First-principles data

* NaLa3Te4 (#194): r2SCAN+rVV10 formation energy -1.72 eV/atom
* CdSiI2F4 (I-4): DFT (r2SCAN) net magnetic moment 0.00 μB/atom
* GaAl3Sb3As (Pmn21), (100) surface: r2SCAN+rVV10 surface energy 0.70 J/m2
* LiMgTiSbO6 (R3): DFT (r2SCAN) density 4.80 g/cm³, energy above competing phases 38 meV/atom, cohesive energy 5.27 eV/atom
* InSn4Te2(0001) (#166): DFT (r2SCAN) work function 5.15 eV
* Pd2AlO6(100) (#60): DFT (r2SCAN) work function 6.78 eV
* Mn3Ni5 (#65): DFT (r2SCAN) root-mean-square Fermi velocity 3.03 10⁵ m/s, plasma frequency along a 3.29 eV, plasma frequency along b 3.74 eV, plasma frequency along c 3.79 eV
* Ca7HgO8 (#225): DFT (r2SCAN) net magnetic moment 0.00 μB/atom
* Sr5O2(AsO3)(AsO4) (#1), (010) surface plane: DFT (r2SCAN) (remark: perhaps lowered by a distortion) surface energy 0.58 J/m2
* Tl2ZnO4(210) (#227): DFT (r2SCAN) surface energy 0.80 J/m2
* ErNi4B (#191): DFT (r2SCAN) bulk modulus 180 GPa
* GeO2 (R-3): DFT (r2SCAN) volume 16.6 Å³/atom; vs measured: GeO2 (P42/mnm): volume = 9.26 Å³/atom (diffraction)
* Y3NTe3 (P21/c), (011) surface: r2SCAN+rVV10 surface energy 0.79 J/m2
* CrNb5AsTe7 (#6): DFT (r2SCAN) shear modulus 36 GPa, Young's modulus 88 GPa
* Cr5Se8(100) (#12), slab: large: BEEF-vdW, on RPBE's structures adsorption energy of H by BEEF-vdW -0.33 eV, adsorption energy of OH by BEEF-vdW 0.66 eV, adsorption energy of H less that of OH by BEEF-vdW -0.99 eV
* GaSCl(10-13) (#156): r2SCAN+rVV10 surface energy 0.35 J/m2
* Zr4O6(OH)4·H2O (C2/c): DFT (r2SCAN) volume 9.5 Å³/atom
* Cu3Zn2Al3 (#166): DFT (r2SCAN) density 5.60 g/cm³, energy above competing phases 74 meV/atom, cohesive energy 3.29 eV/atom, states at Fermi level 0.26 per eV per atom
* KSr3N8 (#123): r2SCAN+rVV10 density 3.68 g/cm³, energy above competing phases 25 meV/atom, cohesive energy 4.35 eV/atom, states at Fermi level 0.30 per eV per atom
* Y2AuAlO5(11-21) (#157): DFT (r2SCAN) (remark: may be polar) surface energy 1.18 J/m2
* silver nickelate (#8): DFT (r2SCAN) (remark: the magnetic order is undecided) net magnetic moment 0.11 μB/atom
* Ta3NbAs4(103) (#25): DFT (r2SCAN) surface energy 1.89 J/m2
* NH4Mo3S6·NH3 (#1): r2SCAN+rVV10 formation energy -0.64 eV/atom
* BeSe (P63mc): r2SCAN+rVV10 density 4.28 g/cm³, energy above competing phases -940 meV/atom, cohesive energy 4.23 eV/atom; vs measured: BeSe (F-43m): cohesive energy = 725 kJ/mol (heats of formation); BeSe (sphalerite, F-43m): density = 4.315 g/cm³
* Na8Ta9N18(2-1-14) (#162): DFT (r2SCAN) surface energy 0.76 J/m2
* tetragonal spinel iron chromite(001): DFT (r2SCAN) (remark: may be polar) surface energy 1.46 J/m2
* Ni(HNO3)(NO3)2(001) (#1): r2SCAN+U+rVV10 surface energy 0.14 J/m2
* Pt3CuSn4(10-12) (#164): DFT (r2SCAN) work function 4.57 eV
* YPuN2 (#166): DFT (r2SCAN) formation energy -1.75 eV/atom
* PtSi2 (#225): DFT (PBEsol) density 8.74 g/cm³, energy above competing phases -15 meV/atom, states at Fermi level 0.29 per eV per atom
* Zn2GeTe4 (#82): r2SCAN+rVV10 volume 29.6 Å³/atom
* Sr5Cu6O8 (#229): hybrid DFT (HSE06) calculated least direct gap 3.08 eV, calculated band gap with spin-orbit coupling 3.00 eV